With DFT (r2SCAN), we obtain for LaAsSe3 (space group No. 62) a cell volume per atom of 24.6 Å³ per atom.
With DFT (r2SCAN), we obtain for Ti2AuZn6 (space group No. 65) a cell volume per atom of 15.3 Å³ per atom.
Calculations on K3PdIn2O6 (space group No. 12) with DFT (r2SCAN) yield a cell volume per atom of 14.2 Å³ per atom.
Calculations on Cs3Cu2CdCl9 (space group No. 164) with r²SCAN+rVV10 yield a cell volume per atom of 25.1 Å³ per atom.
Calculations on KAuO2 (space group Pmmm) with DFT (r2SCAN) yield a cell volume per atom of 15.9 Å³ per atom. In experiments on KAuO2 (Pmmm), the volume is 15.75 Å³/atom (diffraction).
Calculations on AsClF2 (space group No. 40) with r²SCAN+rVV10 yield a cell volume per atom of 19.7 Å³ per atom.
With r²SCAN+rVV10, we obtain for Cs2RbNpBr6 (space group P21/c) a cell volume per atom of 41.6 Å³ per atom.
Calculations on Na3Pr2HoSe6 (space group C2/m) with r²SCAN+rVV10 yield a cell volume per atom of 26.5 Å³ per atom.